Simulation summary

| compound | symmetry | system | theory | remark | theoretical smallest direct gap [eV] | measured |
|---|---|---|---|---|---|---|
| ordered Hf$_{0.5}$Zr$_{0.5}$O$_{2}$ | P$\bar{4}$m2, no. 115 | under biaxial strain of +2.4% in the (001) plane, other dimensions fixed | HSE06@PBE | - | 5.990 | - |
| MgZnW$_{2}$O$_{8}$ | P2, no. 3 | - | PBE | - | 3.177 | - |
| AlBN2 | P-6m2 | - | HSEsol | - | 3.661 | - |
| ZrSnO$_{4}$ | Cmmm, no. 65 | - | GW (G0W0@PBE) | - | 3.437 | - |
| SnMoS$_{4}$ | P$\bar{6}$m2, no. 187 | (0001) biaxial strain, ε = -0.75% | PBEsol0 | - | 2.486 | - |
| PbSb$_{2}$O$_{6}$ | R$\bar{3}$m, no. 166 | under an applied pressure of 4.5 GPa | PBE | - | 2.383 | - |
| AgBiPCl | Pmn21 | - | rev-vdW-DF2 | - | 0.676 | - |
| K$_{2}$SeBr$_{6}$ | Fm$\bar{3}$m, no. 225 | - | r2SCAN | - | 2.217 | - |
| TiO2 | P42/nmc | on the lattice of HfO2 | WC | - | 2.058 | unstrained TiO2 (anatase, I41/amd): smallest direct gap 3.5 eV |
| spinel ZnGa$_{2}$O$_{4}$ | - | - | PBE | - | 2.457 | - |
| Sn5GeSi10 | P2 | +2% biaxial strain in the (100) plane, other dimensions held | HSE06 | - | 0.441 | - |
| SnSiN$_{2}$O | Cc, no. 9 | - | GW (G0W0@PBE) | - | 3.898 | - |
| Ga3AlP2As2 | Pmm2 | +2% uniaxial strain along [001], other dimensions held | HSE06@PBE | - | 1.694 | - |
| alpha-Si$_{3}$N$_{4}$ | - | - | PBE0 | - | 6.888 | optical gap 5.6 eV (powder, diffuse reflectance edge) |
| rock-salt PbTe | Fm-3m | +1.5% uniaxial strain along [001], other dimensions held | HSE03 | - | 1.108 | unstrained PbTe (rocksalt, Fm-3m): smallest direct gap 0.32 eV (300 K, direct) |
| 2H-AlP | - | uniaxial strain ∥ [1$\bar{1}$00]: +3% | HSE06@PBE | - | 2.797 | unstrained AlP (F-43m): smallest direct gap 3.62 eV (experimental value from Madelung's handbook) |
| Mg$_{2}$ZnO$_{3}$ | P$\bar{3}$m1, no. 164 | -1.5% axial strain along [0001] at fixed cross-section | PBE | - | 3.102 | - |
| monoclinic Au1 Br2 Cl1 Cs1 | Cm, No. 8 | - | HSEsol | doubtful: the step to a band edge, which was taken from another method's bands, may not hold here | 0.683 | - |
| SnSb$_{2}$S$_{2}$Te$_{2}$ | - | two-dimensional (2D) nanosheet | HSE06@PBE | doubtful: the step to a band edge, which was taken from another method's bands, may not hold here | 0.451 | - |
| Li2NbBiO6 | R3 | -2.4% uniaxial strain along [1-100] | PBEsol | - | 1.587 | - |
| LuYO$_{3}$ | P6$_{3}$/mmc, no. 194 | - | SCAN | - | 3.453 | - |
| Li$_{2}$HfWO$_{6}$ | C2, no. 5 | uniaxial strain ∥ [001]: +1.6% | PBEsol | - | 3.502 | - |
| MgMoO$_{4}$ | I4$_{1}$/amd, no. 141 | - | PBEsol | - | 3.679 | MgMoO4 (C2/m): band gap 4.97 eV (single crystal, optical absorption edge) |
| rutile GeO2 | P42/mnm | - | r2SCAN | - | 2.481 | band gap 4.68 eV (rutile) |
| LuInGa$_{2}$O$_{6}$ | P$\bar{3}$m1, no. 164 | (0001) biaxial strain, ε = -1% | HSE06@PBE | - | 4.062 | - |
| In$_{4}$Ga$_{3}$ScN$_{8}$ | Pm, no. 6 | - | LDA | - | 0.478 | - |
| Na$_{2}$Bi$_{2}$O$_{3}$Se | Imm2, no. 44 | - | PBE | - | 1.691 | - |
| GaPO4 | P3121 | at 15 GPa | HSE06 | - | 7.139 | - |
| Ca$_{2}$PbCl$_{6}$ | P$\bar{3}$m1, no. 164 | - | PBE | - | 4.165 | - |
| AgI | Cmcm, no. 63 | at the lattice parameters of InI | r2SCAN | - | 1.623 | unstrained AgI (P63mc): band gap 2.8 eV |
| orthorhombic CaCl2 | Pnnm | +2% biaxial strain in the (100) plane, other dimensions held | HSE06 | - | 6.898 | unstrained CaCl2 (Pnnm): band gap 10.5 eV (single crystal, XPS and quantum yield) |
| cubic BaTiO$_{3}$ | Pm$\bar{3}$m, no. 221 | uniaxial strain ∥ [001]: +4.5% | GW (G0W0@PBEsol) | - | 3.190 | unstrained BaTiO3 (Pm-3m): band gap 3.41 eV (thermal gap from high-temperature equilibrium conductivity (above 600 C), conductivity minimum vs PO2) |